Computed values

PBE gives Cr2GdKO6 (P4/mmm, tetragonal) (biaxial ε_∥ = -4.5%, (001) plane) a mean atomic volume of 10.7 Å³ per atom. PBE gives Mn6PrGe4Si2 (P6/mmm, hexagonal) a mean atomic volume of 14.6 Å³ per atom. MACE-MPA-0 (machine-learned potential) gives ZnCd2Te3 (Imm2, orthorhombic) (uniaxial strain ∥ [001]: +0.75%) a mean atomic volume of 34.3 Å³ per atom. PBEsol gives GaIn3Se4 (I-42m, tetragonal) (uniaxial strain ∥ [001]: +1.5%) a mean atomic volume of 25.7 Å³ per atom. When unstrained HAlO2 (Pnma) is measured, the volume is 7.38 Å³/atom (diffraction). r2SCAN gives pyrite-type HAlO2 (uniaxial strain ∥ [001]: +1.6%) a mean atomic volume of 6.8 Å³ per atom. MACE-MPA-0+D3(BJ) (machine-learned potential) predicts that SnHfSr2O6 (P4/mmm, tetragonal) has a mean atomic volume of 13.8 Å³ per atom. PBEsol predicts that HgAlZr2O6 (Pmm2) (at 5 GPa) has a mean atomic volume of 13.2 Å³ per atom. PBEsol predicts that Sn4GeSeTe4 (R3m, rhombohedral) (biaxial ε_∥ = +2.4%, (0001) plane) has a mean atomic volume of 29.8 Å³ per atom. vdW-DF predicts that PdZrSe4 (P2/m, monoclinic) has a mean atomic volume of 26.6 Å³ per atom. PET-MAD-S 1.6 (machine-learned potential) predicts that ScInGaN3 (C2/c) has a mean atomic volume of 11.1 Å³ per atom. Experimentally, Ga3Ti2 (P4/m) has a volume of 15.84 Å³/atom (diffraction). r2SCAN gives Ga3Ti2 (P4/m, tetragonal) a mean atomic volume of 15.5 Å³ per atom. Measurements on unstrained Cs2O (R-3m) find a volume of 33.10 Å³/atom (diffraction). PBEsol predicts that anti-CdCl2-type caesium oxide (biaxial ε_∥ = -1.2%, (0001) plane) has a mean atomic volume of 33.3 Å³ per atom. PET-MAD-S 1.6 (machine-learned potential) gives Hf3Ru2 (P63/m) a mean atomic volume of 19.5 Å³ per atom. PBE gives AlGa2P2Sb (I-4m2, tetragonal) a mean atomic volume of 23.6 Å³ per atom. PBEsol gives Cd4S3Se (Pm, monoclinic) a mean atomic volume of 25.5 Å³ per atom. PBEsol gives Nb5ZrN6 (R32, rhombohedral) (biaxial ε_∥ = +3%, (10-10) plane) a mean atomic volume of 11.1 Å³ per atom. LDA gives Al4PtCo2Ru (Cmmm, orthorhombic) a mean atomic volume of 12.2 Å³ per atom. In the lab, Ag (Fm-3m) shows a volume of 17.05 Å³/atom (293 K, diffraction). SevenNet-0 (machine-learned potential) gives fcc elemental silver a mean atomic volume of 18.1 Å³ per atom. r2SCAN predicts that WHfC2 (R-3m, rhombohedral) has a mean atomic volume of 11.2 Å³ per atom. MACE-MPA-0 (machine-learned potential) predicts that Fe2CoNiB4 (Pm) has a mean atomic volume of 7.8 Å³ per atom. LDA predicts that Sc2YN3 (P-3m1) has a mean atomic volume of 11.9 Å³ per atom. PBEsol gives Si2TiO6 (P-3m1) a mean atomic volume of 8.3 Å³ per atom. When TeO2 (P43212) is measured, the volume is 14.66 Å³/atom (diffraction). PBE gives TeO2 (tellurium dioxide) (P4_32_12, tetragonal) a mean atomic volume of 15.5 Å³ per atom. PBEsol predicts that IrNiSi4 (R-3m) has a mean atomic volume of 14.2 Å³ per atom. LAK predicts that TcN (Pm-3m) (at 6 GPa) has a mean atomic volume of 11.0 Å³ per atom. As measured, ZrN (Fm-3m) has a volume of 11.99 Å³/atom (diffraction). r2SCAN+rVV10 predicts that rock-salt zirconium mononitride has a mean atomic volume of 12.0 Å³ per atom. PET-OMat-S+D3(BJ) (machine-learned potential) gives InAlAsSb (P3m1) (+1% uniaxial strain along [11-20]) a mean atomic volume of 28.7 Å³ per atom. Experimentally, Ag2O (Pn-3m) has a volume of 17.98 Å³/atom (diffraction). r2SCAN predicts that cubic silver(I) oxide (Pn-3m, cubic) has a mean atomic volume of 17.9 Å³ per atom. When BaSnP2O8 (C2/m) is measured, the volume is 14.13 Å³/atom (293 K, diffraction). PBEsol gives BaSnP2O8 (C2/m) a mean atomic volume of 14.2 Å³ per atom. PET-MAD-S 1.6 (machine-learned potential) gives CdHgZnSe3 (P3m1) a mean atomic volume of 27.0 Å³ per atom. PBE predicts that Co9NbTaTi (P4mm, tetragonal) (biaxial ε_∥ = +0.8%, (100) plane) has a mean atomic volume of 11.9 Å³ per atom. revPBE+D3(BJ) predicts that Al2PAs (P3m1, trigonal) has a mean atomic volume of 21.0 Å³ per atom.